Simulation summary

colquiriite-type lithium strontium hexafluoroaluminate / r2SCAN meta-GGA / volume: 13 Å³/atom
Pt3Al intermetallic (Fm-3m, cubic), (111) face / r2SCAN meta-GGA / surface energy: 1.3 J/m2
NbNi4Ir intermetallic (F-43m, cubic) / DFT (PBE) / largest atomic moment: 0.23 μB / magnetisation: 0.15 T / size of the spin polarisation at Fermi level: 15 % / lead of parallel spins over the best other order: 1 meV per magnetic atom
caesium lead fluoride (R3c, rhombohedral) / r2SCAN meta-GGA / volume: 22 Å³/atom [lab value: volume 21.84 Å³/atom (diffraction)]
lead(II) metavanadate (C2/m, monoclinic) / r²SCAN+rVV10 / magnetic moment: 0.0 μB/atom
W2MoReC4 (tungsten molybdenum rhenium carbide) (Pmm2, orthorhombic), (001) face / learned potential, on a structure that it relaxed and DFT didn't / adsorption energy of N by a learned potential, on a structure that it relaxed and DFT didn't: -0.40 eV
cubic pyrochlore scandium digermanate / r2SCAN meta-GGA / volume: 10 Å³/atom
CaRh2B2 (calcium rhodium boride) (Fddd, orthorhombic) / r²SCAN+rVV10 / volume: 14 Å³/atom [lab value: volume 14.29 Å³/atom (diffraction)]
TaNbMo intermetallic (Fmm2, orthorhombic) / r2SCAN meta-GGA / density: 11.94 g/cm³ / cohesive energy: 6.74 eV/atom / states at Fermi level: 0.86 per eV per atom
barium hydride iodide (P4/nmm, tetragonal) / HSE06 hybrid DFT / calculated least direct gap: 3.66 eV
+1.5% strained Os(0001) at 10000 Pa and 250 °C / RPBE / lowest exchange energy with the second layer: 0.00 eV / barrier of O + H: 1.67 eV / barrier of OH + H: 0.84 eV
Zr2ON2 (C2/m, monoclinic) / r2SCAN meta-GGA / density: 6.18 g/cm³ / energy above competing phases: 58 meV/atom / cohesive energy: 7.11 eV/atom
GaSb (strain: +1.8%) / VASP (HSE06, coarse mesh) / radiative coefficient B: 2.04 10⁻¹⁰ cm³/s / log10 of the direct hole Auger coefficient Cp: -27.69 cm⁶/s / height of the lowest X or L valley: 0.285 eV
B19 MoIr(011) surface / r2SCAN meta-GGA / surface energy: 2.9 J/m2
AgI (Fm-3m) / r²SCAN+rVV10 / magnetic moment: 0.0 μB/atom
AcAlGe (actinium aluminum germanide) (I41md, tetragonal) / r2SCAN meta-GGA / formation energy: -0.7 eV/atom
KLaTiO4 (P4/nmm) / r2SCAN meta-GGA / mean surface energy of the equilibrium shape: 0.44 J/m² / share of the equilibrium shape on its main form of face: 68 % / flatness of the equilibrium shape: 3.88 / elongation of the equilibrium shape: 1 / sphericity of the equilibrium shape: 0.67 / formation energy of a 5 nm particle: -3.195 eV per atom
Nb2TcRhAs2 (niobium technetium rhodium arsenide) (Pmc21, orthorhombic) / r2SCAN meta-GGA / density: 9.58 g/cm³ / energy above competing phases: 51 meV/atom / cohesive energy: 5.61 eV/atom / states at Fermi level: 0.29 per eV per atom
SnGeS2 (Pmc21, orthorhombic) / rev-vdW-DF2 / magnetic moment: 0.0 μB/atom
Na6CdS4 (sodium cadmium sulfide) (P63mc, hexagonal) / DFT (PBEsol) / formation energy: -1.0 eV/atom
CsIr2Sn2 (I4/mmm), (001) surface, another cut / r2SCAN meta-GGA / surface energy: 0.6 J/m2
CsPt5GaTe2 (cesium platinum gallium telluride) (P4/mmm, tetragonal), (001) face / r²SCAN+rVV10 / work function: 1.6 eV
barium fluorohydride (P-62m, hexagonal) / HSE06 hybrid DFT / calculated least direct gap: 4.55 eV
Au3InBi intermetallic (Cc, monoclinic) / r²SCAN+rVV10 / volume: 22 Å³/atom